First-principles data

- BaAl$_2$ZrO$_6$ [R32]: DFT (LDA) calculated lowest direct bandgap 3.122 eV
- AgNbO3 [Cmcm]: DFT (LDA) (remark: doubtful: it includes the strain energy of another functional's geometry) formation energy -2.17 eV/atom
- HfSnO$_4$ [I4$_1$/a]: HSE06@PBE calculated lowest direct bandgap 4.847 eV
- lithium iodate (LiIO$_3$) [P6$_3$], ε = +3% along [0001], all other strain components zero: DFT-PBEsol min. optical phonon freq. at Γ (imag. as negative) 100.2 cm⁻¹, mean clamped-ion dielectric constant 3.926, long-wavelength index of refraction (isotropic average) 1.982, Δn (n$_e$ − n$_o$) -0.126; vs experiment: unstrained LiIO3 (P63): electronic permittivity = 3.06 (along c, measured optical dielectric tensor); unstrained LiIO3 (hexagonal, P63): refractive index = 1.883 (at 633 nm); unstrained LiIO3 (α, P63): size of the birefringence = 0.15 (single crystal, approximate, no - ne)
- β-manganese monoboride, alternating spin-up and spin-down (010) planes: DFT-r2SCAN calculated band gap E$_g$ 0.00 eV; vs experiment: MnB (Pnma): band gap = 0 eV (a metal, no gap)
- SrZn2Ge2 [I4/mmm]: r²SCAN+D3(BJ) average DOS within approximately ±0.2 eV of the Fermi level 0.178 states/eV per atom
- Ge$_7$Sn [P3m1]: GFN1-xTB (tight binding) V/N 25.2 Å³ per atom
- In$_4$TeSe$_2$S [P3m1]: PET-OMat-S+D3(BJ) (machine-learned potential) shear modulus (VRH average) 14.07 GPa, Hill-averaged Young's modulus 36.28 GPa, elastic constant C$_{11}$ 60.83 GPa, elastic constant C$_{12}$ 22.64 GPa, elastic constant C$_{13}$ 14.22 GPa, elastic constant C$_{33}$ 41.08 GPa
- Fe$_4$Ni [Fmmm], biaxially strained by +1% in the (001) plane: DFT-PBEsol average DOS within approximately ±0.2 eV of the Fermi level 1.087 states/eV per atom, spin polarization around the Fermi energy 8.74 %, maximum spin magnetic moment on a single atom 2.360 Bohr magnetons, energy difference ΔE with respect to the unstrained lattice 2.332 meV/atom, average in-plane stress (σ$_{xx}$ + σ$_{yy}$)/2 (tensile > 0) 3.467 GPa
- silica (SiO$_2$) [Cmcm]: DFT-r2SCAN maximum distance from O to its first-shell neighbors 1.613 Å
- HfNbC2 [P4/mmm], +0.8% biaxial strain in the (100) plane: DFT-r2SCAN V/N 11.9 Å³ per atom
- ZrNb$_5$CN$_5$ [P4mm], -0.8% [001] uniaxial strain: DFT-PBEsol mean ε$_{trans}$ 0.134 %
- Fe$_2$PtNi$_5$ [Pmm2], +1% [001] uniaxial strain: PET-OMat-S (machine-learned potential) V/N 11.8 Å³ per atom
- MgZnO$_2$ [R$\bar{3}$m], -4.5% (0001) biaxial strain, out-of-plane dimension fixed: DFT-PBEsol static dielectric constant ε$_0$ 11.7
- gold chromium sulfide (AuCrS2) [No. 166]: DFT-PBEsol (remark: not the ground state) V/N 16.4 Å³ per atom; vs experiment: AuCrS2 (R3m): volume = 18.78 Å³/atom (diffraction)
- MnFe5Co [Cm], +1.5% biaxial strain in the (100) plane, other dimensions held: DFT-PBE calculated band gap E$_g$ 0.00 eV